Q: What does DFT-PBEsol give for trigonal LaPbTlF₆ (P3)?
A: The volume is 16.0 Å³/atom.

Q: What does DFT-PBEsol give for tetragonal PdBaH₃ (I4/mcm)?
A: The volume is 12.4 Å³/atom.

Q: What does DFT (r2SCAN) give for orthorhombic OsOCl₂ (Immm)?
A: The volume is 19.3 Å³/atom.

Q: What does hybrid DFT (HSE06) give for BiCuTe2 (R-3m)?
A: The volume is 27.0 Å³/atom.

Task: estimate the DFT (r2SCAN) result for RaSn3 (P63/mmc).
Answer: volume 34.2 Å³/atom

Task: estimate the DFT (r2SCAN) result for tetragonal WAlInO₆ (P4₂nm).
Answer: volume 10.9 Å³/atom

Measurements on ScNaO2 (R-3m) find a volume of 11.77 Å³/atom (diffraction).
Q: What does DFT (r2SCAN) give for tetragonal ScNaO₂ (I4₁/amd)?
A: The volume is 11.3 Å³/atom.

Q: What does DFT (r2SCAN) give for tetragonal Nb₃Ba₂NaO₁₀ (I4̄m2)?
A: The volume is 14.9 Å³/atom.

Task: estimate the DFT (r2SCAN) result for rhombohedral ScZn₃NaS₅ (R3m).
Answer: volume 19.9 Å³/atom

Q: What does r²SCAN+rVV10 give for orthorhombic AgCsICl (Cmc2₁)?
A: The volume is 34.4 Å³/atom.

Task: estimate the r²SCAN+D4 result for orthorhombic Si₂AsH (Pnma).
Answer: volume 18.8 Å³/atom

Task: estimate the r²SCAN+U result for monoclinic WLi₄O₅ (C2/m).
Answer: volume 8.7 Å³/atom